DFT results

HSE06 hybrid DFT gives VRhGa (I4mm) a volume of 13.5 Å³/atom. optPBE-vdW predicts that SrPt2ZnIn (I-4m2) has a volume of 22.2 Å³/atom. r2SCAN meta-GGA predicts that Sc2ZnGeN4 (I-4) (+1.6% biaxial strain in the (110) plane) has a volume of 13.1 Å³/atom. optB88-vdW predicts that NbIrTiAl (F-43m) (remark: not the ground state) has a volume of 15.8 Å³/atom. r²SCAN+D4 predicts that Ba3GaO (Pm-3m) has a volume of 31.7 Å³/atom. DFT (PBEsol) predicts that Ca4TeSeF4 (Cmmm) (+2% biaxial strain in the (001) plane) has a volume of 18.6 Å³/atom. optB88-vdW predicts that Cu3SbS4 (P-43m) (-1.2% uniaxial deformation along [111]) has a volume of 20.3 Å³/atom. Experiment gives unstrained Cu3SbS4 (I-42m) a volume of 19.55 Å³/atom (diffraction). r2SCAN meta-GGA gives ordered PbS0.75Se0.25 (I4/mmm) a volume of 27.4 Å³/atom. r2SCAN meta-GGA predicts that LiBaP (P-6m2) has a volume of 25.6 Å³/atom. r²SCAN+SOC predicts that ZnAu (P-3m1) ((3,3) superlattice) has a volume of 15.9 Å³/atom. Measurements on ZnAu (Pm-3m) find a volume of 15.48 Å³/atom (diffraction). r²SCAN+SOC gives TiAgCu4 (F-43m) a volume of 13.2 Å³/atom. MS2 predicts that HfAuGa (F-43m) has a volume of 19.8 Å³/atom. r2SCAN meta-GGA gives ordered AlP0.4As0.6 (I-4m2) a volume of 21.9 Å³/atom. DFT (PBEsol) gives LuHf2NbO8 (I-4) a volume of 11.3 Å³/atom. r2SCAN meta-GGA gives ScF3 (P-3m1) a volume of 12.0 Å³/atom. In experiments on ScF3 (Pm-3m), the volume is 16.15 Å³/atom (300 K, diffraction). r2SCAN meta-GGA gives Al2In3N5 (Imm2) a volume of 13.3 Å³/atom. r2SCAN meta-GGA gives In5AlAs2Sb4 (P3m1) (+1% biaxial strain in the (0001) plane) a volume of 32.4 Å³/atom. HSE06 hybrid DFT gives beta-Cu2HgI4 (I-42m) a volume of 34.4 Å³/atom. In experiments on it, the volume is 32.45 Å³/atom (diffraction). DFT-LDA gives 2H-WTe2 (P6_3/mmc) (+1.6% uniaxial deformation along [0001]) a volume of 24.5 Å³/atom. HSE06 hybrid DFT gives Ag2LaAs2 (P-3m1) a volume of 23.4 Å³/atom. HSE06 hybrid DFT gives MgZr2Rh (P4mm) (+1.5% uniaxial strain along [110]) a volume of 19.7 Å³/atom. r²SCAN+SOC predicts that WTaNbAl9 (Fmm2) has a volume of 15.4 Å³/atom. HSE06 hybrid DFT gives HfNi2Si2 (I4/mmm) (+2% uniaxial deformation along [001]) a volume of 13.4 Å³/atom. DFT (PBEsol) predicts that NbNiCo4 (F-43m) has a volume of 11.5 Å³/atom. r2SCAN meta-GGA predicts that InGa4As2Sb3 (R3m) (+0.75% uniaxial deformation along [0001]) has a volume of 27.7 Å³/atom. r2SCAN meta-GGA gives InAl4Sb5 (I-4m2) (-0.8% biaxial strain in the (001) plane) a volume of 30.3 Å³/atom. DFT (PBEsol) predicts that YCuSSe (Cmm2) has a volume of 21.1 Å³/atom. r²SCAN+D3(BJ) gives Rb2HfI6 (R-3) a volume of 42.3 Å³/atom. AM05 gives BaZnOSe (Cmcm) a volume of 20.7 Å³/atom. DFT (PBEsol) gives CaZnO2 (P4/mmm) a volume of 11.7 Å³/atom. PET-OMAD-S (machine-learned potential) gives Ta3In (P4/mmm) (+2.4% uniaxial strain along [001]) a volume of 18.5 Å³/atom. DFT (PBEsol) gives BaSrBiBr (R-3m) a volume of 40.6 Å³/atom.